As measured, WS2 (P63/mmc) has a band gap of 1.4 eV (2H, bulk, indirect). Calculations on tungsten disulfide (P6₃/mmc) with HSE yield a theoretical band gap of 1.43 eV.
As measured, Mg0.25Zn0.75O (alloy, wurtzite, P63mc) has a band gap of 3.8 eV (film, 300 K, optical absorption). Calculations on Zn₃MgO₄ (P3m1) ((0001) plane strained biaxially by -3.6%) with HSE06@PBE yield a theoretical band gap of 2.96 eV.